DFT results

| compound | space group | system | theory | remark | result | experimental value |
|---|---|---|---|---|---|---|
| fergusonite LaNbO4 | C2/c | +0.8% uniaxial strain along [001] | WC | - | energy difference ΔE with respect to the unstrained lattice 0.439 meV per atom; applied uniaxial stress (σ > 0 for tension) 1.231 GPa | - |
| In$_{2}$Ga$_{2}$AsP$_{2}$Sb | P2 | biaxial ε$_{∥}$ = -1%, (100) plane | PBEsol | - | energy difference ΔE with respect to the unstrained lattice 1.449 meV per atom; average in-plane stress (tensile positive) -0.914 GPa | - |
| Ag2HgGeSe2Te2 | Fmm2 | - | PET-MAD-S 1.6 (machine-learned potential) | without LO-TO splitting | highest optical phonon frequency at Γ 234 cm⁻¹ | - |
| rhombohedral Bi | R-3m | +3% uniaxial strain along [1-100] | LDA | doubtful: it relaxed to a cell whose proportions differ from the given one's by over 8%; without LO-TO splitting | highest optical phonon frequency at Γ 98 cm⁻¹ | unstrained Bi (rhombohedral, R-3m): highest zone-centre phonon 90 cm⁻¹ (single crystal, 300 K, Raman scattering) |
| AlYZn$_{4}$ | P6/mmm | - | PBEsol | - | min. optical phonon freq. at Γ (imag. as negative) 58.94 cm⁻¹; phonon contribution to the basal-plane electrical resistivity at 300 K 16.00 μΩ-cm; e-ph resistivity at 300 K (I ∥ c) 15.43 μΩ-cm; electron-phonon coupling parameter 0.353; electron MFP at 300 K 9.945 nm | - |
| CaF2-type nickel disilicide | - | biaxial ε$_{∥}$ = -1.5%, (110) plane | r2SCAN | without LO-TO splitting | highest optical phonon frequency at Γ 358 cm⁻¹ | - |
| KAuC$_{2}$ | P4$_{2}$/mmc | biaxial ε$_{∥}$ = -1.2%, (001) plane | PBEsol | - | energy difference ΔE with respect to the unstrained lattice 5.387 meV per atom; average in-plane stress (tensile positive) -3.023 GPa | - |
| LuAl | Pm-3m | +1.6% [001] uniaxial strain | r2SCAN | - | average volume per atom 21.4 Å3/atom | - |
| Cu$_{2}$AuIn$_{2}$ | P3m1 | - | HSE06 | doubtful: it includes the strain energy of another functional's geometry | formation energy -0.13 eV/atom | - |
| Tl$_{2}$Al$_{2}$SeTe$_{3}$ | P3m1 | - | rVV10 | - | average volume per atom 33.2 Å3/atom | - |
| BaSrHgSb$_{2}$ | Cmc2$_{1}$ | - | HSE06 | - | theoretical E$_{g}$^dir 0.591 eV | - |
| Na$_{4}$InI$_{5}$ | Immm | at the lattice parameters of Na$_{4}$AgI$_{5}$ | PBEsol | - | min. optical phonon freq. at Γ (imag. as negative) 20.13 cm⁻¹ | - |
| HfTiAsP | P6$_{3}$mc | - | LDA | doubtful: it includes the strain energy of another functional's geometry | formation energy -1.24 eV/atom | - |
| ordered GaAs$_{0.5}$P$_{0.5}$ | P-4m2 | periodic 2/2 multilayer | LDA | - | theoretical band gap 0.84 eV | GaAs0.5P0.5 (alloy, F-43m): band gap 2.05 eV |
| MgGa$_{2}$Se$_{3}$Te | P1 | +0.75% [010] uniaxial strain | HSE06 | - | theoretical E$_{g}$^dir 2.569 eV | - |
| magnesium metagermanate ilmenite | - | biaxial ε$_{∥}$ = +3%, (10-10) plane | HSE06 | - | theoretical E$_{g}$^dir 5.611 eV; energy difference ΔE with respect to the unstrained lattice 18.35 meV per atom; average in-plane stress (tensile positive) 9.633 GPa | unstrained MgGeO3 (Pbca): optical gap 5.68 eV (polycrystal, 295 K, diffuse reflectance) |
| Cd2GeTe4 | I-4 | - | HSE06 | - | theoretical E$_{g}$^dir 1.322 eV | - |
| CaRhCu$_{4}$ | F-43m | - | PBEsol | - | Drude plasma energy ħω_p averaged over directions 3.404 eV; bulk resistivity × MFP, directional mean 16.26 10⁻¹⁶ Ω m²; Poisson's ratio (Hill) 0.317; longitudinal sound speed in the polycrystalline material 5.014 km/s; v$_{t}$ (polycrystal) 2.598 km/s; Debye temperature from elastic constants 360.7 K | - |
| ordered BeS$_{0.5}$Te$_{0.5}$ | I-42d | - | PBEsol+D3(BJ)+SOC | - | directionally averaged hole effective mass (harmonic mean) 0.477 m0 | - |
| Na$_{2}$Mg$_{2}$AsSb | P4mm | - | PET-MAD-S 1.6 (machine-learned potential) | - | B$_{0}$ 33 GPa | - |
| HgZn$_{7}$S$_{6}$Te$_{2}$ | P3m1 | - | Stillinger-Weber (force field) | - | average volume per atom 22.8 Å3/atom | - |
| K$_{3}$MgCoBiO$_{6}$ | C2 | - | HSE06 | - | lattice parameter along the a axis 5.572 Å; lattice parameter b 9.666 Å; lattice parameter c 6.342 Å; density 5.137 g/cm^3; ⟨d$_{NN}$⟩ 2.267 Å; β (conventional cell) 106.9 degrees | - |
| LuMoO$_{4}$Br | P-1 | - | r2SCAN | - | min. optical phonon freq. at Γ (imag. as negative) 49.67 cm⁻¹ | - |
| SbSeCl | C2/m | - | LDA | - | min. optical phonon freq. at Γ (imag. as negative) 52.99 cm⁻¹ | - |
| GaAl$_{5}$P$_{6}$ | P-4m2 | at 1 gigapascals | GLLB-SC | - | theoretical E$_{g}$^dir 2.701 eV | - |
| ordered AlAs$_{0.4}$Sb$_{0.6}$ | R-3m | biaxial ε$_{∥}$ = -2%, (11-20) plane | r2SCAN | - | average volume per atom 20.9 Å3/atom | - |
| Ti$_{2}$Cu$_{2}$C | R-3m | - | LAK | - | D(E) averaged from about 0.2 eV below to about 0.2 eV above E$_{F}$ 0.531 states/eV per atom | - |
| Ti$_{3}$Zn$_{6}$Si$_{2}$Ge | C2/m | - | PET-MAD-S 1.6 (machine-learned potential) | - | v$_{t}$ (polycrystal) 2.981 km/s; Debye temperature from elastic constants 407.1 K | - |
| CaLa2In | P4/mmm | - | r2SCAN | - | theoretical band gap 0.00 eV | - |
| orthorhombic Sb2Se3 | Pnma | - | HSE06+D3 | - | lattice parameter along the a axis 12.06 Å; lattice parameter b 3.961 Å; lattice parameter c 11.55 Å; density 5.782 g/cm^3; ⟨d$_{NN}$⟩ 2.623 Å; shortest Sb nearest-neighbour distance 2.582 Å | a = 11.775, b = 3.975, c = 11.626 Å (orthorhombic, 300 K, Pnma setting, powder XRD, on the paper's own axes), density 5.88 g/cm³ (antimonselite) |
| CsScSeTe | R3m | - | r²SCAN+D3(BJ)-ATM+SOC | - | CBM effective mass 0.56 m0 | - |
| Be$_{6}$S$_{5}$O | P31m | biaxial ε$_{∥}$ = +0.8%, (0001) plane | PET-MAD-S 1.6 (machine-learned potential) | - | energy difference ΔE with respect to the unstrained lattice 1.390 meV per atom; average in-plane stress (tensile positive) 2.085 GPa | - |